Simulation summary

With DFT-PBEsol, we obtain for Nb2 Ta1 W5 (Amm2) an enthalpy of formation of -0.1 eV per atom. Calculations on BaSrTiS4 (P21/m) with DFT-PBEsol yield a m_e* of 1.04 m_0. With DFT-PBEsol, we obtain for C6 Fe1 Mn1 N6 Rb2 (Fm-3m) ([111] axis strained uniaxially by +0.5%) an electronic DOS in a window of about ±0.4 eV centered on the Fermi energy of 0.265 states/eV per atom, a degree of spin polarisation around E_F of -91.14 %, a largest local magnetic moment (spin contribution) of 0.801 μB, an E_strain of 0.015 meV per atom and a σ (uniaxial, tension positive) of 0.061 GPa. Calculations on C15 ScIr2 with DFT-PBEsol yield a volume of 16 Å³/atom. When ScIr2 (Fd-3m) is measured, the volume is 16.53 Å³/atom (diffraction). Calculations on Mg6TiO8 (Fm-3m) with DFT-HSE06 yield a computed smallest direct gap of 5.567 eV. With DFT-r2SCAN, we obtain for Al3 Ga3 In1 P7 (R3m) a transverse sound velocity v_t of the polycrystalline aggregate of 3.802 km s⁻¹ and a θ_D from elastic constants of 454.7 K. With SevenNet-0 (machine-learned potential), we obtain for Ga1 Mn1 Ni6 (P4/mmm) a volume of 11 Å³/atom. Calculations on As2 Ca1 Cu6 (P4/mmm) (shear strain of +3.38% between the [110] and [001] directions) with DFT-PBEsol yield an electronic DOS in a window of about ±0.2 eV centered on the Fermi energy of 0.315 states/eV per atom, an E_strain of 1.875 meV per atom and a shear stress of 1.159 GPa. With r²SCAN+D3(BJ), we obtain for 1T-hafnium disulfide ([0001] axis strained uniaxially by +1%) a m_e* of 0.61 m_0. With vdW-DF-cx, we obtain for In2 N6 Sc3 Y1 (Amm2) (biaxial ε_∥ = -2.4%, (001) plane) (remark: doubtful) a m_e* of 0.35 m_0. Calculations on C15H10O2 (P-1) (external pressure of 3 GPa) with DFT (LDA) yield a computed E_gap of 1.5 eV. Calculations on Mo1 Pt4 Ti1 (Pmmm) with MACE-MPA-0 (machine-learned potential) yield a volume of 16 Å³/atom.